At the PBEsol level, Ta3Nb4C2N5 in R3m (at 8 GPa) shows a volume of 10.4 Å³ per atom. At the HISS level, Au2CdPbS3Te in Cm shows a volume of 26.5 Å³ per atom. At the WC level, beta-PbO2 in P42/mnm (+1% biaxial strain in the (001) plane) shows a volume of 14.3 Å³ per atom. Experimentally, unstrained PbO2 (P42/mnm) has a volume of 13.88 Å³/atom (diffraction). At the PET-OMAD-S (machine-learned potential) level, PbSnSe2 in P4/mmm shows a volume of 27.4 Å³ per atom. At the r2SCAN level, Sc2Sb2Se3Te3 in Imm2 shows a volume of 28.3 Å³ per atom. At the r2SCAN level, GaAl2In3N5As in Cm (-1.5% uniaxial strain parallel to [010]) shows a volume of 14.6 Å³ per atom. According to SevenNet-l3i5 (machine-learned potential), LiAgGaBO4 in I-4 has a volume of 10.5 Å³ per atom. At the r2SCAN level, Pb5S2Se2Te in C2/m shows a volume of 29.5 Å³ per atom. According to LDA, Ag3C in P6322 has a volume of 14.4 Å³ per atom. At the r2SCAN level, Au2Cu3NiIn2 in Amm2 shows a volume of 15.3 Å³ per atom. According to SevenNet-l3i5 (machine-learned potential), AgLiAl2O4 in P-6m2 has a volume of 10.7 Å³ per atom. At the r2SCAN level, AlCuNd in P-62m shows a volume of 20.2 Å³ per atom. At the PBEsol level, Li2Ba2AsBi in Amm2 shows a volume of 29.3 Å³ per atom. According to PET-MAD-S 1.6 (machine-learned potential), BaPdSn2 in C2/c has a volume of 28.0 Å³ per atom. According to r2SCAN, NbNaS2 in P-6m2 (-2% (0001) biaxial strain) has a volume of 17.4 Å³ per atom. As measured, unstrained NbNaS2 (P63/mmc) has a volume of 17.81 Å³/atom (diffraction). At the PET-OMAD-S (machine-learned potential) level, LiPt4Sc5 in P4/mmm shows a volume of 17.7 Å³ per atom. According to GAM, Co3CeB2 in P6/mmm (+2% (0001) biaxial strain) has a volume of 11.0 Å³ per atom. Experiment gives unstrained Co3CeB2 (P6/mmm) a volume of 11.23 Å³/atom (diffraction). At the PBEsol level, LuRbO2 in R-3m shows a volume of 16.0 Å³ per atom. As measured, LuRbO2 (R-3m) has a volume of 15.98 Å³/atom (diffraction). At the PBEsol level, Cu9PtIr2Ni3 in Cm shows a volume of 12.0 Å³ per atom. At the r2SCAN+D3(BJ) level, Ga4Se3S in P63mc (-2.4% uniaxial strain along [1-100]) shows a volume of 23.4 Å³ per atom. According to r2SCAN+rVV10, Ag2AlRu6Nb3 in Immm has a volume of 14.9 Å³ per atom. At the r2SCAN level, RbFr3BrCl3 in Amm2 shows a volume of 44.7 Å³ per atom. According to r2SCAN, VLiC2O6 in R-3 has a volume of 9.2 Å³ per atom. At the r2SCAN level, SnGe4Se3Te2 in I4mm shows a volume of 25.9 Å³ per atom. According to r2SCAN, In2Ni3Pd2 in C2/m has a volume of 14.4 Å³ per atom. At the PBEsol level, AlPd2Ba2 in Fdd2 shows a volume of 26.0 Å³ per atom. At the HSE06 level, NbIr in Pnma shows a volume of 15.9 Å³ per atom. Experimentally, NbIr (P4/mmm) has a volume of 15.66 Å³/atom (diffraction). According to r2SCAN, Co3NiSi8 in Cmmm has a volume of 12.6 Å³ per atom. At the PBEsol level, InCuAg2S4 in Fmm2 shows a volume of 21.3 Å³ per atom. At the LDA level, BiCuAg in I4/mmm (+2.4% uniaxial strain parallel to [100]) shows a volume of 19.3 Å³ per atom. At the PBEsol level, UAsTe in I4/mmm shows a volume of 23.6 Å³ per atom. As measured, it has a volume of 24.79 Å³/atom (diffraction). According to r2SCAN+D3(BJ)-ATM, naphthalene (C10H8) has a volume of 9.3 Å³ per atom. Experimentally, it has a volume of 10.22 Å³/atom (173 K, diffraction).